Calculated properties

RhRu (P2/m, No. 10) / PET-OMAD-S (machine-learned potential) / volume 13 Å³/atom
trigonal selenium (P3121, No. 152) / LDA (remark: doubtful: it relaxed to a cell whose proportions differ from the given one's by over 8%) / volume 23 Å³/atom [measured: volume = 27.10 Å³/atom (diffraction)]
GeBiSb3Te7 (P3m1, No. 156), -3.6% biaxial strain in the (0001) plane / rev-vdW-DF2 / volume 31 Å³/atom
Mo5B2Si (I4/mcm, No. 140), +1.2% biaxial strain in the (001) plane / r²SCAN / volume 13 Å³/atom [measured: unstrained Mo5B2Si (I4/mcm): volume = 12.46 Å³/atom (diffraction)]
zinc-blende CdTe (F-43m) / PET-MAD-S 1.6 (machine-learned potential) / volume 35 Å³/atom [measured: volume = 34.01 Å³/atom (diffraction)]
Zn3MgO4 (P3m1, No. 156), +1.6% biaxial strain in the (0001) plane / PET-OMat-S (machine-learned potential) / volume 13 Å³/atom
diamond-cubic Ge (Fd-3m) / GFN1-xTB (tight binding) / volume 24 Å³/atom [measured: volume = 22.64 Å³/atom (298 K, diffraction)]
Lu2AgTl (Fm-3m), at 4.5 GPa / PET-MAD-S 1.6 (machine-learned potential) / volume 22 Å³/atom